First-principles data

formula & space group & case & method & result & experimental value \\
\hline
chalcopyrite AgAlSe$_{2}$ & - & - & PBE0 & calculated direct gap E$_{g}$^dir 2.95 eV & band gap 2.55 eV (chalcopyrite) \\
B$_{3}$Cd$_{4}$LuO$_{10}$ & Cm & geometry optimized with r2SCAN & G0W0@r²SCAN, plus r²SCAN's shift by spin-orbit coupling & calculated direct gap E$_{g}$^dir 4.46 eV & - \\
OSTh & P4/nmm & - & r²SCANh & V/N 18 A^3/atom & volume 17.66 Å³/atom (diffraction) \\
NiAs-type PtSn & P63/mmc & - & r²SCANh & length of lattice vector a 4.121 Å; lattice constant c 5.466 Å & a = 4.103, c = 5.428 Å (NiAs type) \\
Sn$_{3}$Y$_{5}$ & P6$_{3}$/mcm & - & r²SCAN+rVV10 & magnetization M 0.0 μB per atom & - \\
barringerite (Fe$_{2}$P) & - & - & AM05 & μ$_{spin}$(Fe) 1.67 μ_B & ordered moment 1.7 μB (single crystal, for Fe, 77 K, polarized neutron diffraction at liquid-nitrogen temperature) \\
GeS$_{3}$Sn & P2$_{1}$/c & based on the r²SCAN-rVV10 crystal structure & G0W0@r²SCAN, plus r²SCAN's shift by spin-orbit coupling & calculated band gap 2.5 eV & band gap 2.23 eV \\
orthorhombic CoP & - & - & revPBE+D3 & second-order elastic constant C$_{33}$ 373 GPa; second-order elastic constant C$_{44}$ 133 GPa; second-order elastic constant C$_{66}$ 148 GPa & - \\
Ni2SiO4 & Fd-3m & - & rVV10 & μ$_{spin}$(Ni) 1.56 μ_B & Ni2SiO4 (Pnma): ordered moment 2.08 μB (for Ni, the larger of two sites' moments, at 2 K, by neutron diffraction, on a powder) \\
Pb & Fm-3m & - & AM05 & length of lattice vector a 4.945 Å & a = 4.94 Å \\
Au$_{2}$Y & I4/mmm & - & HSEsol & E$_{f}$ -0.9 eV atom⁻¹ & formation enthalpy -253.8 kJ/mol (high-temperature direct synthesis calorimetry) \\
rhodochrosite (MnCO3) & R-3c & - & BEEF-vdW, Reuss's bound, as under hydrostatic pressure & compression modulus 86 GPa & bulk modulus 114 GPa (rhodochrosite, 300 K) \\
KS$_{4}$SiYb & P2$_{1}$ & - & DFT (PBEsol) & V/N 24 A^3/atom & volume 24.10 Å³/atom (298 K, diffraction) \\
Fe3C-type Pd$_{3}$Si & - & - & r²SCAN+D3 & length of lattice vector a 5.776 Å; lattice parameter b 7.518 Å; lattice constant c 5.249 Å & a = 5.735, b = 7.555, c = 5.26 Å (diffraction, on the paper's own axes) \\
Ga$_{5}$O$_{12}$Y$_{3}$ garnet & - & geometry optimized with r2SCAN & DD-RSH-CAM with spin-orbit coupling & calculated direct gap E$_{g}$^dir 6.78 eV & optical gap 5.5 eV (295 K, absorption onset) \\
bertrandite Be$_{4}$H$_{2}$O$_{9}$Si$_{2}$ & - & - & r²SCANh & calculated direct gap E$_{g}$^dir 7.76 eV & - \\